First-principles data

When MgCd<sub>2</sub>As<sub>2</sub> (P4<sub>2</sub>/nmc, No. 137) (temperature: 300) is calculated with Boltzmann equation in r2SCAN+rVV10, the mean κ<sub>lat</sub> at T = 300 K obtained by solving the phonon Boltzmann equation with r2SCAN force constants is 1.12 W/(m·K), the lowest principal lattice thermal conductivity at 300 K from the phonon Boltzmann equation with r2SCAN force constants is 1.11 W/(m·K), the ratio of maximum to minimum directional lattice thermal conductivity at 300 K from the Boltzmann transport equation with the r2SCAN functional is 1.02, the mean phonon Γ/ω (r2SCAN+vdW, 300 K) is 3.5 % and the relative coherence contribution to the lattice thermal conductivity at 300 K (dispersion-corrected r2SCAN) is 21 %. We ran Boltzmann equation in r2SCAN on NaTl<sub>2</sub>AgMo<sub>9</sub>Se<sub>11</sub> (Cc, No. 9) (temperature: 300) and found that its mean κ<sub>lat</sub> at T = 300 K obtained by solving the phonon Boltzmann equation with r2SCAN force constants is 0.29 W/(m·K), its lowest principal lattice thermal conductivity at 300 K from the phonon Boltzmann equation with r2SCAN force constants is 0.27 W/(m·K), its ratio of maximum to minimum directional lattice thermal conductivity at 300 K from the Boltzmann transport equation with the r2SCAN functional is 1.22, its average frequency-normalised phonon broadening at 300 K at the r2SCAN level is 4.0 % and its wave-like tunneling fraction of the lattice thermal conductivity at 300 K calculated with r2SCAN is 65 %. We ran Boltzmann equation in r2SCAN on LaSiAsP<sub>2</sub> (Pna2<sub>1</sub>, No. 33) (temperature: 300) and found that its mean κ<sub>lat</sub> at T = 300 K obtained by solving the phonon Boltzmann equation with r2SCAN force constants is 4.17 W/(m·K), its average frequency-normalised phonon broadening at 300 K at the r2SCAN level is 0.8 % and its off-diagonal fraction κ<sub>OD</sub>/κ<sub>L</sub> at 300 K (BTE, r2SCAN) is 4.17 %. When V2O5 (Pmmn) is measured, the thermal conductivity is 4.4 W/(m K) (298 K). We ran Boltzmann equation in r2SCAN+rVV10 on γ′-V2O5 (Pnma) (temperature: 300) and found that its mean κ<sub>lat</sub> at T = 300 K obtained by solving the phonon Boltzmann equation with r2SCAN force constants is 2.36 W/(m·K), its lowest principal lattice thermal conductivity at 300 K from the phonon Boltzmann equation with r2SCAN force constants is 1.64 W/(m·K), its ratio of maximum to minimum directional lattice thermal conductivity at 300 K from the Boltzmann transport equation with the r2SCAN functional is 2.16, its mean fractional phonon linewidth at T = 300 K from r²SCAN Boltzmann transport calculations is 4.50 % and its off-diagonal fraction κ<sub>OD</sub>/κ<sub>L</sub> at 300 K (BTE, r2SCAN) is 29.00 %. We ran Boltzmann equation in r2SCAN on β-GaAlO<sub>3</sub> (temperature: 300, grain: 20) and found that its mean κ<sub>lat</sub> at T = 300 K obtained by solving the phonon Boltzmann equation with r2SCAN force constants is 26.63 W/(m·K), its lowest principal lattice thermal conductivity at 300 K from the phonon Boltzmann equation with r2SCAN force constants is 19.61 W/(m·K), its ratio of maximum to minimum directional lattice thermal conductivity at 300 K from the Boltzmann transport equation with the r2SCAN functional is 1.88, its mean fractional phonon linewidth at T = 300 K from r²SCAN Boltzmann transport calculations is 0.91 %, its off-diagonal fraction κ<sub>OD</sub>/κ<sub>L</sub> at 300 K (BTE, r2SCAN) is 1.05 % and its isotropically averaged lattice contribution to the thermal conductivity for a crystallite size of 20 nm at 300 K (DFT, r2SCAN) is 8.1 W/(m·K). We ran Boltzmann equation in r2SCAN on Li<sub>3</sub>BaYCd<sub>2</sub>Sb<sub>4</sub> (P3m1, No. 156) (temperature: 300) and found that its mean κ<sub>lat</sub> at T = 300 K obtained by solving the phonon Boltzmann equation with r2SCAN force constants is 1.51 W/(m·K), its lowest principal lattice thermal conductivity at 300 K from the phonon Boltzmann equation with r2SCAN force constants is 1.04 W/(m·K), its ratio of maximum to minimum directional lattice thermal conductivity at 300 K from the Boltzmann transport equation with the r2SCAN functional is 1.68, its mean fractional phonon linewidth at T = 300 K from r²SCAN Boltzmann transport calculations is 3.71 % and its off-diagonal fraction κ<sub>OD</sub>/κ<sub>L</sub> at 300 K (BTE, r2SCAN) is 8.83 %. In experiments on AlNbO4 (C2/m), the thermal conductivity is 2 W/(m K) (polycrystal, 90.6% dense, 298 K, laser flash with DSC heat capacity). When AlNbO4 (I41md) (temperature: 300) is calculated with Boltzmann equation in r2SCAN, the mean κ<sub>lat</sub> at T = 300 K obtained by solving the phonon Boltzmann equation with r2SCAN force constants is 6.50 W/(m·K), the r2SCAN phonon thermal conductivity κ<sub>ph</sub> in the direction of poorest heat conduction at 300 K is 5.50 W/(m·K), the ratio of maximum to minimum directional lattice thermal conductivity at 300 K from the Boltzmann transport equation with the r2SCAN functional is 1.28, the mean fractional phonon linewidth at T = 300 K from r²SCAN Boltzmann transport calculations is 3.29 % and the off-diagonal fraction κ<sub>OD</sub>/κ<sub>L</sub> at 300 K (BTE, r2SCAN) is 10.31 %. When K<sub>3</sub>NaTa<sub>4</sub>O<sub>12</sub> (Im-3m, No. 229) (temperature: 300, grain: 20) is calculated with Boltzmann equation in r2SCAN, the mean κ<sub>lat</sub> at T = 300 K obtained by solving the phonon Boltzmann equation with r2SCAN force constants is 6.53 W/(m·K), the lowest principal lattice thermal conductivity at 300 K from the phonon Boltzmann equation with r2SCAN force constants is 6.53 W/(m·K), the ratio of maximum to minimum directional lattice thermal conductivity at 300 K from the Boltzmann transport equation with the r2SCAN functional is 1.00, the mean fractional phonon linewidth at T = 300 K from r²SCAN Boltzmann transport calculations is 3.09 % and the isotropically averaged lattice contribution to the thermal conductivity for a crystallite size of 20 nm at 300 K (DFT, r2SCAN) is 5.3 W/(m·K). We ran Boltzmann equation in r2SCAN on Be<sub>2</sub>B<sub>2</sub>O<sub>5</sub> (P2<sub>1</sub>, No. 4) (temperature: 300) and found that its mean κ<sub>lat</sub> at T = 300 K obtained by solving the phonon Boltzmann equation with r2SCAN force constants is 77.36 W/(m·K), its r2SCAN phonon thermal conductivity κ<sub>ph</sub> in the direction of poorest heat conduction at 300 K is 63.0 W/(m·K), its ratio of maximum to minimum directional lattice thermal conductivity at 300 K from the Boltzmann transport equation with the r2SCAN functional is 1.61, its mean fractional phonon linewidth at T = 300 K from r²SCAN Boltzmann transport calculations is 0.30 % and its off-diagonal fraction κ<sub>OD</sub>/κ<sub>L</sub> at 300 K (BTE, r2SCAN) is 0.36 %. When tungsten sulfide selenide (WSeS) (P-3m1, No. 164) (temperature: 300) is calculated with Boltzmann equation in r2SCAN+D4, the mean κ<sub>lat</sub> at T = 300 K obtained by solving the phonon Boltzmann equation with r2SCAN force constants is 73.22 W/(m·K), the lowest principal lattice thermal conductivity at 300 K from the phonon Boltzmann equation with r2SCAN force constants is 0.85 W/(m·K), the lattice thermal conductivity anisotropy κ<sub>max</sub>/κ<sub>min</sub> at 300 K (dispersion-corrected r2SCAN) is 129.3, the mean phonon Γ/ω (r2SCAN+vdW, 300 K) is 0.2 % and the off-diagonal fraction κ<sub>OD</sub>/κ<sub>L</sub> at 300 K (BTE, r2SCAN) is 0.00 %. We ran Boltzmann equation in r2SCAN on ScAlF<sub>6</sub> (R-3, No. 148) (temperature: 300, grain: 20) and found that its mean κ<sub>lat</sub> at T = 300 K obtained by solving the phonon Boltzmann equation with r2SCAN force constants is 5.54 W/(m·K), its lowest principal lattice thermal conductivity at 300 K from the phonon Boltzmann equation with r2SCAN force constants is 4.96 W/(m·K), its ratio of maximum to minimum directional lattice thermal conductivity at 300 K from the Boltzmann transport equation with the r2SCAN functional is 1.35, its mean fractional phonon linewidth at T = 300 K from r²SCAN Boltzmann transport calculations is 2.20 %, its off-diagonal fraction κ<sub>OD</sub>/κ<sub>L</sub> at 300 K (BTE, r2SCAN) is 7.69 % and its isotropically averaged lattice contribution to the thermal conductivity for a crystallite size of 20 nm at 300 K (DFT, r2SCAN) is 4 W/(m·K). We ran Boltzmann equation in r2SCAN+rVV10 on Ag3Au3Ta2Te8 (R3m) (temperature: 300) and found that its mean κ<sub>lat</sub> at T = 300 K obtained by solving the phonon Boltzmann equation with r2SCAN force constants is 1.47 W/(m·K), its lowest principal lattice thermal conductivity at 300 K from the phonon Boltzmann equation with r2SCAN force constants is 1.47 W/(m·K), its ratio of maximum to minimum directional lattice thermal conductivity at 300 K from the Boltzmann transport equation with the r2SCAN functional is 1.00, its mean fractional phonon linewidth at T = 300 K from r²SCAN Boltzmann transport calculations is 2.65 % and its off-diagonal fraction κ<sub>OD</sub>/κ<sub>L</sub> at 300 K (BTE, r2SCAN) is 3.59 %.